Simulation summary

1T-PtS2 in P-3m1, +2.25% shear strain between [1-100] and [0001] | rVV10 | computed band-gap energy: 0.29 eV [experiment: unstrained PtS2 (P-3m1): band gap 0.95 eV (layer-type structure)]
tetragonal YTeCl in P4/nmm | vdW-DF-cx | average volume per atom: 24.6 Å³ per atom
cubic MnTl12 in Im-3 | GGA-PBEsol | average volume per atom: 27.5 Å³ per atom
trigonal Ba3HfSn2O9 in P-3m1 | LDA+U | low-frequency dielectric constant: 23.4
tetragonal MgBeGe2P4 in I-4, +2% biaxial (110) strain at constant perpendicular cell length | r²SCAN | strain energy Es: 9.283 meV/atom | average in-plane stress (tensile positive): 3.614 GPa
tetragonal CaSiO2S in P4mm | HSE (remark: doubtful: it includes the strain energy of another functional's geometry) | formation enthalpy: -2.30 eV per atom
tetragonal LaYV2O8 in I-4 | GGA-PBEsol | formation enthalpy: -3.06 eV per atom
A-lanthana, ε_[11-20] = +1.5%, uniaxial | HSE06+BSE (remark: doubtful) | binding energy E_bind of the lowest momentum-direct exciton: 0.494 eV | index of refraction at 589 nm (excitons included): 2.201 [experiment: unstrained La2O3 (P-3m1): refractive index 2]
Zr4W4Al3Ga in Amm2 | GGA-PBEsol | formation enthalpy: -0.26 eV per atom
rhombohedral ordered In0.5Ga0.5P0.75Sb0.25 in R3m | GGA-PBEsol | DOS within ~0.2 eV of EF: 0.031 states/eV per atom | VRH shear modulus G: 33.86 GPa | Young's modulus E in the Hill approximation: 86.53 GPa | C11: 114.0 GPa | C12: 43.45 GPa | C13: 35.08 GPa
CsK2LaI6 in R3 | GGA-PBEsol (remark: doubtful) | hole effective mass mh* harmonically averaged over directions: 4.700 mₑ
orthorhombic K2PtSb2 in Cmcm | r²SCAN | average volume per atom: 32.9 Å³ per atom
monoclinic AuSn in P2_1/m | optPBE-vdW | formation enthalpy: -0.16 eV per atom [experiment: AuSn (P63/mmc): formation enthalpy -30.5 kJ/mol (at 273 K, by metal solution calorimetry)]
rhombohedral tin disulfide (SnS2) in R-3m | HSE06+D3(BJ) | minimum optical phonon frequency ω_min at the Γ point (imaginary modes negative): 27.92 1/cm
CaCo2O6 in P-31m, +2.25% uniaxial strain along [11-20], other dimensions held | PET-OMat-S (machine-learned potential) | minimum optical phonon frequency ω_min at the Γ point (imaginary modes negative): 163.0 1/cm
Ag2Fe2SeTe3 in C2 | MACE-MPA-0 (machine-learned potential) (remark: not the ground state) | incompressibility: 41 GPa